Simulation summary

We ran r2SCAN on Ni substituting for Ge in Fe3Ge (Fm-3m) (1 in 8) and found that its lattice constant a is 5.756 Å, its mean distance from the doped site to its 8 nearest neighbours is 2.453 Å and its change in volume per atom is 0.169 %.
When half-Heusler GdNiSb is calculated with PBEsol, the lattice constant a is 6.309 Å. Experimentally, GdNiSb (F-43m) has a = 6.324 Å (powder).
We ran r2SCAN on As substituting for O (next to 1 V) in FeVO4 (Imma) (1 in 16) and found that its lattice constant a is 5.900 Å, its lattice constant b is 6.452 Å, its lattice constant c is 6.768 Å, its mean distance from the doped site to its nearest neighbour is 1.767 Å and its change in volume per atom is 3.938 %.
When a substitutional Rb impurity at the Cs site (Rb_Cs) in CsCaN3O6 (R3, No. 146) (site fraction 1/4) is calculated with HSE06, the lattice constant a is 7.896 Å, the lattice constant c is 9.654 Å, the mean distance from the doped site to its 24 nearest neighbours is 3.605 Å and the change in volume per atom is -1.131 %.